Simulation summary

When CdIn2SeTe3 (P1) is calculated with DFT (r2SCAN), the average ε<sub>∞</sub> is 7.863 and the polarization-averaged long-wavelength refractive index is 2.804.

When Pd<sub>3</sub>Cr (Pm-3m, #221) (same cell size and shape as CrRh<sub>3</sub>) is calculated with rVV10, the DOS within ~0.2 eV of E<sub>F</sub> is 1.199 states/eV per atom, the average Fermi velocity is 2.572 10⁵ m/s, the spin polarization ratio near the Fermi energy is 59.12 % and the max. atomic spin moment m<sub>s</sub> is 2.622 μB.

When NbAs (I4<sub>1</sub>md, #109) is calculated with DFT (LDA), the volume per atom is 16.8 Å³ per atom. Experimentally, it has a volume of 17.39 Å³/atom (diffraction).

We ran vdW-DF3-opt2 on Ga<sub>6</sub>PtNiCo<sub>4</sub> (I4/mmm, #139) and found that its calculated energy gap is 0.00 eV.

When Ag2CdSiSSe3 (Cm) is calculated with HSE12, the calculated energy gap is 1.80 eV.

When Pt<sub>3</sub>STe<sub>5</sub> (R3, #146) is calculated with r²SCAN+D3(BJ), the E<sub>f</sub> is -0.41 eV per atom.

We ran optB88-vdW on AlPdCaSi<sub>2</sub> (I-4m2, #119) (remark: without LO-TO splitting) and found that its maximum zone-center phonon frequency (no LO-TO splitting) is 425 cm-1.

We ran DFT (PBEsol) on AuAgTe<sub>2</sub> (C2/m, #12) and found that its volume per atom is 25.4 Å³ per atom.

We ran hybrid DFT (HSE06) on AlGaNa<sub>2</sub>O<sub>4</sub> (I-4, #82) (remark: without LO-TO splitting) and found that its maximum zone-center phonon frequency (no LO-TO splitting) is 780 cm-1.

We ran PET-OMat-S+D3(BJ) (machine-learned potential) on SnBe<sub>2</sub>GeP<sub>4</sub> (I-4, #82) ((001) biaxial strain, ε = -1.5%) and found that its lowest ω<sub>opt</sub>(Γ) (< 0 if imaginary) is 114.8 cm-1.

When GeSi<sub>6</sub>C (R3m, #160) (+2.4% [1-100] uniaxial strain) is calculated with BEEF-vdW, the volume per atom is 18.7 Å³ per atom.

We ran DFT (LDA) on MoTiSe<sub>4</sub> (P-6m2, #187) and found that its DOS within ~0.2 eV of E<sub>F</sub> is 0.279 states/eV per atom.

We ran vdW-DF2 on VF<sub>5</sub> (P4/n, #85) (external pressure of 3 GPa) and found that its lowest ω<sub>opt</sub>(Γ) (< 0 if imaginary) is 91.79 cm-1.

We ran DFT (LDA) on Rb2KIrO6 (Fm-3m) and found that its electron effective mass m* is 0.93 m_e.

When Zn<sub>2</sub>Sr<sub>2</sub>Sb<sub>2</sub>O (P6<sub>3</sub>/mmc, #194) is calculated with DFT (PBEsol), the lowest ω<sub>opt</sub>(Γ) (< 0 if imaginary) is 39.79 cm-1.

We ran DFT (PBEsol) on CdN<sub>6</sub> (C2, #5) (-1.2% [100] uniaxial strain) and found that its lowest ω<sub>opt</sub>(Γ) (< 0 if imaginary) is 50.31 cm-1, its average ε<sub>∞</sub> is 3.479 and its polarization-averaged long-wavelength refractive index is 1.865.